r2SCAN+rVV10 predicts that HgLiB2C2 (P-3m1, trigonal) (remark: doubtful: it includes the strain energy of another functional's geometry) has a ΔHf of 0.0 eV/atom.

WC gives WC-type molybdenum mononitride an electronic density of states near the Fermi level (within about 0.2 eV) of 0.559 states/eV per atom and a Fermi-surface average of vF of 6.139 10⁵ m/s.

DFT (LDA) predicts that ReWS3Se (P3m1, trigonal) has a cell volume per atom of 17 Å³/atom.

DFT (LDA) gives LaYN2 (P-1) (remark: doubtful: it includes the strain energy of another functional's geometry) a ΔE relative to the C2/m configuration of 6.395 meV atom⁻¹.

PET-MAD-S 1.6 (machine-learned potential) predicts that ZnNa6Sb2 (C2/m, monoclinic) has a ΔHf of -0.4 eV/atom.

WC gives a sheet of TiSSe (on the lattice of SnSSe) an electron affinity of 5.5 eV.

PET-OMat-S (machine-learned potential) gives cubic AgK2SbCl6 a cell volume per atom of 31 Å³/atom.

DFT-r2SCAN gives CrSi2 (P6422) (-0.75% biaxial strain in the (0001) plane) a cell volume per atom of 11 Å³/atom. In experiments on unstrained CrSi2 (P6422), the volume is 12.02 Å³/atom (diffraction).

PET-MAD-S 1.6 (machine-learned potential) gives alpha-molybdenum monoboride (+2% strain along the [110] axis, no transverse cell relaxation) an elastic strain energy of 6.291 meV atom⁻¹ and a σ (uniaxial, tension positive) of 9.616 GPa.

DFT-r2SCAN predicts that Ga8Ca3 (Immm, orthorhombic) has a cell volume per atom of 21 Å³/atom.

DFT-PBE predicts that NiPt2Re (P4/mmm, tetragonal) (at the lattice parameters of FePt2Ni) has a calculated bandgap of 0.0 eV.

SevenNet-0+D3(BJ) (machine-learned potential) gives Si3N4 (I-43d) (on the lattice of Ge3N4) a lowest q = 0 optical phonon frequency ν_opt (minus sign if imaginary) of 258.0 cm⁻¹.

DFT-HSE06 gives Ti2ScLuO7 (C2, monoclinic) a calculated bandgap of 5.4 eV.

DFT-PBEsol predicts that monoclinic TaBiBa2O6 (+1% isotropic strain within the (001) plane) has a longest Bi–neighbour distance in the first coordination sphere of 2.351 Å and a strain perpendicular to the (001) plane of -0.976 %.

PBE+D3(BJ) predicts that Mo2WTaSe8 (P3m1, trigonal) (+2% isotropic strain within the (0001) plane) has an electronic density of states near the Fermi level (within about 0.4 eV) of 0.196 states/eV per atom, an elastic strain energy of 10.44 meV atom⁻¹ and a ⟨σ∥⟩ (tension positive) of 4.111 GPa.

SevenNet-l3i5 (machine-learned potential) gives Ni3Zr4P8 (P-4m2, tetragonal) (remark: without LO-TO splitting) a highest optical phonon frequency at Γ of 361 cm⁻¹.